* InAl3P3Sb [R3m], Zn substituting for Al (next to 4 P), 1 in 12: PBEsol substitution energy E_sub 0.65 eV
* Ru2 V1 Zn1 [#225], neutral vanadium-site vacancy, 32-atom simulation cell, with respect to the elemental phases: HSE06 (remark: doubtful: it includes the strain energy of another functional's geometry) energy of formation 5.38 eV
* O3 Ru1 [#182], (11-20) facet, slab thickness = 11.8 Å: MACE-MPA-0 (machine-learned potential) surface energy -0.01 J/m²
* Bi1 La1 Na2 Te4 [#10], Zr atom occupying a La lattice site, 1 of 4 replaced: PBEsol (remark: doubtful: the moment doesn't fit the electron count, so bands are partly filled on this k-mesh) M_tot per cell 0.667 μ_B, largest atomic spin magnetic moment 0.347 μ_B
* InGa5S6 [P3m1], Sn substituting for In, 1 in 4: rVV10 substitution energy E_sub 1.21 eV
* Mg4Mn3CdS4Te4 [Cm]: SevenNet-0 (machine-learned potential) vt (polycrystal) 1.735 km/s, elastic Debye temperature θD 192.3 K
* Al3 Ga1 Mn16 Ti4 [#215]: vdW-DF2 (remark: doubtful: it includes the strain energy of another functional's geometry) alloy formation enthalpy from the F-43m parent compounds TiMn4Al and TiMn4Ga -0.256 meV/atom
* Al1 Pd1 Zr2 [#123], (110) facet, slab thickness = 8.5 Å: r2SCAN+D3(BJ) work function Φ 3.81 eV
* Ti4C2GeSn [P-6m2], Zn substituting for Sn, 1 in 4: HSE06 N(E) within ~0.4 eV of EF 0.303 states/eV per atom
* Cu2Al3 [P-3m1], Cd substituting for Cu, 1 in 12: LAK N(E) within ~0.4 eV of EF 0.238 states/eV per atom
* Ru3 Sb2 Ti2 [#160]: PBEsol mean atomic volume 16.5 A^3/atom
* Sn5Ge3Si4 [Pm], neutral Sn vacancy (site 2 of 5), 24-atom cell: HSE06 N(E) within ~0.4 eV of EF 0.200 states/eV per atom
* Ag1 Mg6 Pt5 [#10], (001) facet, slab thickness = 13.7 Å: HSE06 (remark: doubtful: it includes the strain energy of another functional's geometry) surface energy 1.27 J/m²
* Li1 O4 P1 Zn1 [#82], (100) facet, slab thickness = 4.7 Å: r2SCAN calculated bandgap energy 4.53 eV
* Co5 Ir1 Rh2 [#139]: r2SCAN N(E) within ~0.4 eV of EF 0.918 states/eV per atom, spin polarization P close to the Fermi level -46.97 %, largest atomic spin magnetic moment 2.099 μ_B
* Sc2 Y3 [#166], neutral Sc-site vacancy, supercell size: 35 atoms: r2SCAN average outward movement of the atoms coordinating the defect site 0.053 Å, greatest distance moved by any host atom 0.126 Å
* Co1 Ti2 [#139]: HSE06 mean atomic volume 14.8 A^3/atom [experimental value: Co1 Ti2 (Fd-3m): volume 12.70 Å³/atom (diffraction)]
* Al1 Co1 Cu2, (11-20) surface slab, ~8 Å thick, outermost Al replaced by In: HSE06 calculated bandgap energy 0.00 eV
* Ag1 Au1 Mg2 [#225], (110) facet, slab thickness = 6.9 Å: TM work function Φ 4.04 eV
* C2 Ge3 Si7 [#156]: vdW-DF3-opt1 N(E) within ~0.4 eV of EF 0.098 states/eV per atom
* Ag6 Pt7 [#166], (10-11) facet, slab thickness = 4.5 Å: PBEsol work function Φ 4.96 eV
* Be1 Hg1 S2 [#115]: SOGGA calculated maximum bandgap in the neighbourhood of the Fermi energy 1.134 eV, calculated HOMO-LUMO energy gap ΔEHL 1.134 eV
* Zr2CrTiMn2 [Cmcm]: PBEsol formation energy from the elements -0.14 eV per atom
* In6 S3 Se2 Te1 [#8], freestanding sheet, 2 monolayers: rev-vdW-DF2 electron effective mass 0.17 m0
* Ag2 Cr2 O7 [#12], vanadium atom occupying a Cr lattice site, 1 of 6 replaced: HSE06 calculated maximum bandgap in the neighbourhood of the Fermi energy 1.151 eV, calculated HOMO-LUMO energy gap ΔEHL 0.260 eV, M_tot per cell 1 μ_B, largest atomic spin magnetic moment 0.230 μ_B
* Hf3 Se8 Ta1 [#164], neutral Se-site vacancy (site 1 of 4), supercell size: 36 atoms: MS-PBEl N(E) within ~0.4 eV of EF 0.371 states/eV per atom
* Mg2In3 [R-3m], (0001) surface, 12.2 Å film: r2SCAN+rVV10 calculated bandgap energy 0.00 eV
* Al1 Dy1 Zn1 [#189]: PBEsol calculated bandgap energy 0.00 eV
* Ge1 Si2 Sn1 [#24], neutral Si-on-Sn antisite, 32-atom simulation cell, with respect to the elemental phases: r2SCAN-L (remark: doubtful: it includes the strain energy of another functional's geometry) energy of formation -0.18 eV
* Ag1 Mg3 Rh1 [#15], Li atom occupying a Mg lattice site (next to 2 Ag, 9 Mg and 3 Rh), 1 of 18 replaced: PBEsol substitution energy E_sub 0.25 eV
* Co5Ni2Al7 [P-1], neutral Ni vacancy, 28-atom cell, from the pure elements: r2SCAN+rVV10 (remark: doubtful: it includes the strain energy of another functional's geometry) energy of formation 1.47 eV
* Re1 S1 Te1 [#2], freestanding sheet, 2 monolayers: rVV10 IP 5.13 eV